Computed values

r2SCAN predicts that Au1 I2 Tl1 (space group No. 12) has a lowest optical phonon at the zone centre (negative if imaginary) of 26.55 cm⁻¹, a mean electronic relative permittivity of 5.096 and a long-wavelength refractive index (mean over directions) of 2.257.
PBEsol predicts that Hf2AgIn (space group P4/mmm) (remark: without LO-TO splitting) has a highest zone-center phonon frequency of 163 cm-1.
rigid-ion Morse (force field) gives O8 Si1 Sn3 (space group No. 71) a volume of 11.1 Å³/atom.
DD-r2SCANH gives Mg1 O3 Sn1 (space group No. 62) a theoretical band gap of 5.28 eV. Experiment gives Mg1 O3 Sn1 (phase not stated) an optical gap of 3.38 eV (film, direct allowed, spray-deposited from 1:1 Mg:Sn solution, annealed at 500 C, Tauc plot).
LDA gives 3R-NbSe2 (ε_biax = +0.5% in the (0001) plane) a density of states within about 0.2 eV of the Fermi level of 0.890 states/eV per atom, a mean Fermi velocity of 2.654 10⁵ m/s, an energy relative to the unstrained cell of 0.564 meV/atom and a mean in-plane stress, positive in tension of 0.942 GPa.
vdW-DF-cx predicts that GaAl3N2As2 (space group P3m1) (remark: doubtful: it includes the strain energy of another functional's geometry) has a formation energy of -0.46 eV/atom.
r2SCAN gives Sn4GeSi3 (space group Cm) a mean distance from Ge to its 4 nearest neighbours of 2.641 Å and a mean distance from Sn to its 4 nearest neighbours of 2.617 Å.
r2SCAN gives Al2 As4 In3 P1 (space group No. 160) a formation energy of -0.46 eV/atom.
AK13 predicts that Al5 C3 N1 (space group No. 186) (ε_biax = -2% in the (0001) plane) has a mean electronic relative permittivity of 6.256 and a long-wavelength refractive index (mean over directions) of 2.501.
HSE06+D3(BJ) predicts that Cl4 S1 W1 (space group No. 2) (pressure: 2 GPa) has a theoretical smallest direct gap of 2.597 eV.
r2SCAN+D3(BJ) gives Cl2 Te1 Zn2 (space group No. 12) a volume of 23.8 Å³/atom.
optB88-vdW gives Cd1 Se2 Te6 Zn7 (space group No. 25) (ε_biax = +0.8% in the (010) plane) a theoretical band gap of 0.93 eV.
PBEsol gives Cd1 Li1 Sb1 (space group No. 186) a formation energy of -0.34 eV/atom.
PET-OMat-S (machine-learned potential) predicts that Ga1 N2 Ti1 (space group No. 160) has a lowest optical phonon at the zone centre (negative if imaginary) of 88.98 cm⁻¹.
PBEsol gives Ba3 Mo1 O6 (space group No. 12) (ε_biax = -1% in the (010) plane) a lowest optical phonon at the zone centre (negative if imaginary) of 37.60 cm⁻¹, a mean electronic relative permittivity of 4.969 and a long-wavelength refractive index (mean over directions) of 2.229.
PET-OMAD-S (machine-learned potential) predicts that Au3AsTe4 (space group I-42m) (+2.25% biaxial strain in the (001) plane) has a volume of 30.4 Å³/atom.
PBEsol gives Au2 Cu1 La3 Pt6 (space group No. 12) a formation energy of -0.67 eV/atom.
SevenNet-l3i5 (machine-learned potential) gives Ir1 V5 (space group No. 65) a lowest optical phonon at the zone centre (negative if imaginary) of 81.82 cm⁻¹.
HSE06 gives Al1 B1 Cu2 S4 (space group No. 82) (ε_biax = +0.8% in the (001) plane) (remark: without LO-TO splitting) a highest zone-center phonon frequency of 636 cm-1.
LDA gives Ba3Sr4O7 (space group Immm) a theoretical band gap of 2.29 eV.
PET-MAD-S 1.6 (machine-learned potential) gives LT-ZrMo2O8 (-1% uniaxial strain parallel to [001]) a volume of 18.0 Å³/atom. In experiments on unstrained ZrMo2O8 (Pmn21), the volume is 17.87 Å³/atom (diffraction).
PET-OMAD-S (machine-learned potential) predicts that Ba1 Mg1 Te2 (space group No. 166) has a volume of 33.0 Å³/atom.
mTASK gives PbAt2 (space group P63mc) (+1.2% uniaxial strain along [11-20]) a theoretical band gap of 2.96 eV.
PBEsol predicts that Ba2MgTeO6 (space group Fm-3m) (remark: doubtful) has a mean distance to the nearest neighbour of 2.145 Å and a mean distance from the Te site to its 6 nearest neighbours of 1.945 Å.